rock-salt ScN (Fm-3m), +2% biaxial strain in the (001) plane, other dimensions held by DFT-HSE06 => computed direct band gap 2.042 eV; vs lab value: unstrained ScN (rock-salt, Fm-3m): smallest direct gap 2.1 eV
ordered GaP0.2As0.4Sb0.4 (R3m, no. 160) by DFT (LDA) => ΔH_f -0.21 eV per atom
Sn3MgO4 (Amm2) by DFT-PBE => m_h* (harmonic average over directions) 0.877 m_0
C54 titanium disilicide (Fddd, no. 70) by DFT (LDA) => atomic volume 13.5 A^3/atom; vs lab value: volume 14.14 Å³/atom (diffraction)